Computed values

Task: estimate the HSE06@PBE result for SiO₂ [Pna2₁] ([001] axis strained uniaxially by -1.5%).
Answer: theoretical minimum vertical band gap 7.510 eV
As measured, unstrained SiO2 (P42/mnm) has an optical gap of 8.75 eV (single crystal, 290 K, optical absorption threshold).

Task: estimate the DFT (PBE) result for CaMnO₂ [C2/m] (ε_biax = -0.8% in the (001) plane).
Answer: conduction-band effective mass 0.99 m₀

Q: What does PET-MAD-S 1.6 (machine-learned potential) give for Li₆Pb₅Al [P3m1]?
A: The elastic stiffness constant C11 is 51.76 GPa, the elastic stiffness constant C12 is 21.44 GPa, the elastic stiffness constant C13 is 23.22 GPa, the elastic stiffness constant C33 is 56.10 GPa and the elastic stiffness constant C44 is -0.45 GPa.

Q: What does DFT-LDA give for YScAlN₃ [P3m1]?
A: The orientationally averaged electronic relative permittivity ε_r,∞ is 9.655.

Q: What does DFT (PBE) give for In₃P₂Sb [C222]?
A: The volume per atom is 30 Å3/atom.

Task: estimate the DFT (PBE) result for Cd₆S₃Se₂Te [P31m] ([11̄00] axis strained uniaxially by -3%).
Answer: length of lattice vector a 7.369 Å, c 7.141 Å, calculated density 5.113 g cm⁻³, average nearest-neighbor distance 2.607 Å, shortest Cd nearest-neighbour distance 2.565 Å and longest Cd bond length in the first coordination shell 2.843 Å

Q: What does DFT-LDA give for In₄Al₂B₂Sb₃As₅ [Amm2]?
A: The volume per atom is 24 Å3/atom.

Task: estimate the DFT (PBEsol) result for a 2D sheet of ZrSSe (strained +3% along both in-plane axes).
Answer: conduction-band effective mass 0.51 m₀

Task: estimate the PET-OMAD-S (machine-learned potential) result for ordered In₁.₅Ga₀.₅O₃ [R3] (ε_biax = -1% in the (0001) plane).
Answer: volume per atom 12 Å3/atom

Task: estimate the MS2 result for Tc2Al [I4/mmm].
Answer: volume per atom 14 Å3/atom

Q: What does DFT (r2SCAN) give for Ir₄Pd₄GeSi₇ [Pm]?
A: The density of states within about 0.4 eV of the Fermi energy is 0.212 states/eV per atom.

Task: estimate the DFT (PBEsol) result for CoPtSi₂ [Pmc2₁] (ε_biax = +1.5% in the (001) plane).
Answer: length of lattice vector a 3.424 Å, unit-cell edge length b 5.995 Å, c 5.216 Å, calculated density 9.623 g cm⁻³, average nearest-neighbor distance 2.308 Å and shortest Si nearest-neighbour distance 2.278 Å

Q: What does PBE+D3(BJ) give for AlScCl₆ [R3] (remark: doubtful)?
A: The conduction-band effective mass is 2.19 m₀.

Task: estimate the HSE06@PBE result for ordered AlAs₀.₅Sb₀.₅ [R3m] (ε_biax = -1% in the (112̄0) plane).
Answer: theoretical minimum vertical band gap 0.943 eV

Task: estimate the MACE-MPA-0 (machine-learned potential) result for In₃GaPSb₃ [Pmm2] (ε_biax = +2.25% in the (001) plane).
Answer: minimum optical phonon frequency ω_min at the Γ point (imaginary modes negative) 43.87 cm⁻¹

Task: estimate the DFT-LDA result for K₂AgCl₃ [P3̄m1].
Answer: volume per atom 24 Å3/atom

Task: estimate the PBE+U result for SrCoF₄ [I4/mcm].
Answer: volume per atom 15 Å3/atom

Task: estimate the hybrid DFT (HSE06) result for a 2D sheet of MnBi₂Te₄.
Answer: theoretical band-gap energy 1.4 eV

Q: What does revTPSS give for Ba2ZrTiO6 [P4/mmm] (-1.5% uniaxial strain along [110])?
A: The E_strained − E_unstrained is 2.770 meV/atom and the σ (uniaxial, tension positive) is -3.944 GPa.

Q: What does SevenNet-0 (machine-learned potential) give for Mg4Se3Te [Cm]?
A: The bulk elastic modulus is 41 GPa.

Q: What does DFT (PBEsol) give for ordered Si₀.₅Sn₀.₅ [Imm2] ([100] axis strained uniaxially by +2%)?
A: The E_strained − E_unstrained is 3.093 meV/atom and the σ (uniaxial, tension positive) is 1.835 GPa.

Q: What does GFN1-xTB (tight binding) give for Ge?
A: The G_VRH is 33.81 GPa, the E_VRH is 87.26 GPa, the elastic stiffness constant C11 is 105.1 GPa, the elastic stiffness constant C12 is 51.61 GPa, the elastic stiffness constant C44 is 39.55 GPa and the Poisson's ratio (Voigt–Reuss–Hill average) is 0.291.
In the lab, it shows a shear modulus of 54.8 GPa, a Young's modulus of 133 GPa (single crystal, 298 K, whisker, along its axis), a C11 of 124 GPa (diamond, 298 K, ultrasound), a C12 of 48.23 GPa (single crystal, 298 K), a C44 of 67.7 GPa (diamond structure, 298 K) and a Poisson's ratio of 0.28.

Q: What does DFT (PBE) give for ordered W₀.₇₅Mo₀.₂₅S₂ [Imm2]?
A: The theoretical minimum vertical band gap is 1.533 eV.
When W0.75Mo0.25S2 (alloy, P63/mmc) is measured, the optical gap is 1.9 eV (1 layer, reflectance contrast at room temperature).

Q: What does PW91 give for AlB2-type TaB2 [P6/mmm]?
A: The volume per atom is 9 Å3/atom.
In the lab, it shows a volume of 8.98 Å³/atom (diffraction).